Simulation summary

SevenNet-0 (machine-learned potential) run on Ge7Si5 (space group Cm) finished: cell volume per atom = 22.1 Å³ per atom
LAK run on SrCaZr2O6 (space group P4/mmm) finished: cell volume per atom = 14.4 Å³ per atom
PET-OMAD-S (machine-learned potential) run on As2PbRu (space group R3m, no. 160), at 4 GPa finished: cell volume per atom = 23.4 Å³ per atom
Stillinger-Weber (force field) run on cubic zinc(II) selenide, -0.75% biaxial strain in the (110) plane finished: cell volume per atom = 22.6 Å³ per atom [experimental value: unstrained ZnSe (F-43m): volume 22.76 Å³/atom (diffraction)]
RPBE run on L12 NbRh3, at 7.5 GPa finished: cell volume per atom = 14.6 Å³ per atom [experimental value: NbRh3 (Pm-3m) at ambient pressure: volume 14.34 Å³/atom (diffraction)]
PBEsol run on GeO8Si2Ti (space group Imm2, no. 44) finished: cell volume per atom = 8.8 Å³ per atom
AM05 run on AgHf2 (space group I4/mmm, no. 139) finished: cell volume per atom = 19.9 Å³ per atom
PBEsol run on Cl6K5Rb (space group C2/m, no. 12), +1.5% biaxial strain in the (100) plane finished: cell volume per atom = 31.7 Å³ per atom
Stillinger-Weber (force field) run on Cd3S2Se (space group P3m1, no. 156) finished: cell volume per atom = 25.8 Å³ per atom
PBE run on Hf2KLaO6 (space group Pmm2, no. 25) finished: cell volume per atom = 14.1 Å³ per atom
PET-OMAD-S (machine-learned potential) run on AlGa3N4 (space group P-43m, no. 215), +1% uniaxial strain along [111] finished: cell volume per atom = 11.2 Å³ per atom
r2SCAN run on GaIn2P3 (space group Imm2, no. 44) finished: cell volume per atom = 23.8 Å³ per atom
PBE run on germanium diselenide (space group I-42d, no. 122) finished: cell volume per atom = 29.4 Å³ per atom
PET-OMat-S (machine-learned potential) run on CrB-type CuZr finished: cell volume per atom = 17.5 Å³ per atom
PET-OMat-S (machine-learned potential) run on GaInLa (space group P-6m2, no. 187) finished: cell volume per atom = 27.0 Å³ per atom
PET-OMAD-S (machine-learned potential) run on GeSi5 (space group C2/m, no. 12), -1% uniaxial strain along [010] finished: cell volume per atom = 20.3 Å³ per atom
r2SCAN+rVV10 run on Ti2CdPb (space group Pmmm), +1.5% biaxial strain in the (001) plane finished: cell volume per atom = 19.6 Å³ per atom
PBE run on MoNi (space group P4/mmm, no. 123) finished: cell volume per atom = 13.2 Å³ per atom
PBEsol run on ferroelectric LN finished: cell volume per atom = 10.5 Å³ per atom [experimental value: volume 10.62 Å³/atom (diffraction)]
PBE+U run on Cs2F6MnZn (space group P4/mmm, no. 123) finished: cell volume per atom = 16.4 Å³ per atom
PBE+U run on CaPrMn2O6 (space group Pmn21) finished: cell volume per atom = 11.6 Å³ per atom
PBE run on tetragonal LaOCl (space group P4/nmm) finished: cell volume per atom = 19.8 Å³ per atom [experimental value: volume 19.47 Å³/atom (293 K, diffraction)]
GFN1-xTB (tight binding) run on In4NP3 (space group R3m, no. 160), -2% uniaxial strain along [1-100] finished: cell volume per atom = 24.2 Å³ per atom
r2SCAN run on Ta5C2N3 (space group R-3m), at 8 GPa finished: cell volume per atom = 10.7 Å³ per atom
PET-OMat-S (machine-learned potential) run on HfTa3Si4 (space group Pm) finished: cell volume per atom = 15.8 Å³ per atom
PBEsol run on CdMnS3Zn (space group Imm2, no. 44) (remark: not the ground state) finished: cell volume per atom = 21.6 Å³ per atom
r2SCAN run on N3NbTaV (space group Pm, no. 6) finished: cell volume per atom = 10.1 Å³ per atom
PBEsol run on Hg2MgSe3 (space group Immm, no. 71) finished: cell volume per atom = 22.3 Å³ per atom
PBE run on MnNi2Pt (space group Pmm2, no. 25) finished: cell volume per atom = 12.7 Å³ per atom
SCAN run on MgO (space group F-43m) finished: cell volume per atom = 11.8 Å³ per atom [experimental value: MgO (Fm-3m): volume 9.35 Å³/atom (300 K, diffraction)]
PBE run on AlGaN3Y (space group Imm2, no. 44) finished: cell volume per atom = 11.2 Å³ per atom
r2SCAN run on B2 rhodium aluminide, at 10 GPa finished: cell volume per atom = 12.7 Å³ per atom